Computed values

Crystal & Symmetry & System & Functional & Calculated bandgap energy [eV] & measured \\
\hline
lanthanum pyrosilicate & P4$_3$2$_1$2, tetragonal & - & DD-RSH-CAM & 8.08 & - \\
GaNi$_8$Pt$_2$ & C2/m, monoclinic & (100) facet, 12.3 Å film & mTASK & 0.00 & - \\
SrH$_2$S$_2$ & P$\bar{3}$m1, trigonal & atomically thin sheet, 4 layers & HSEsol & 4.69 & - \\
InZn$_3$Ag$_3$ & P6$_3$/m, hexagonal & (0001) facet, 4.6 Å film & HSE06 & 0.00 & - \\
MnRbCs$_2$O$_4$ & Imm2, orthorhombic & (100) facet, 12.5 Å film & r²SCAN+rVV10 & 1.55 & - \\
Al$_2$HfSc$_4$ & R$\bar{3}$m, rhombohedral & (10$\bar{1}$1) facet, 4.1 Å film & GGA-PBEsol & 0.00 & - \\
ordered W0.5Mo0.5Se0.125S0.125Te1.75 & P1, #1 & - & HSE06 & 1.05 & - \\
Hg$_5$CdSe$_6$ & P31m, trigonal & - & r²SCAN & 0.00 & - \\
Mg4AgGa5 & P4/mmm & - & HSE06 & 0.00 & - \\
CuAg$_4$ & - & slab cut parallel to the (001) plane, about 11 Å thick ({103} on the underlying tetragonal axes), with Zn for the outermost Ag & r²SCAN & 0.00 & - \\
lead hafnium oxide & R$\bar{3}$, rhombohedral & - & HSE06 & 3.93 & PbHfO3 (perovskite, Pbam): band gap = 3.4 eV (optical measurement) \\
AlInGa4SeS5 & Cm & - & PBE0-1/3 & 3.56 & - \\
Ru$_3$Nb$_2$Ti & P4/mmm, tetragonal & - & r²SCAN+SOC & 0.00 & - \\
Co2GaAl & Fm-3m & - & r²SCAN & 0.00 & - \\
LaCu3Ge2 & P63/mmc & (10-10) surface, 10.6 Å film & vdW-DF3-opt1 & 0.00 & - \\
CuHg2GaTeS3 & Cm & - & HSE06 & 0.75 & - \\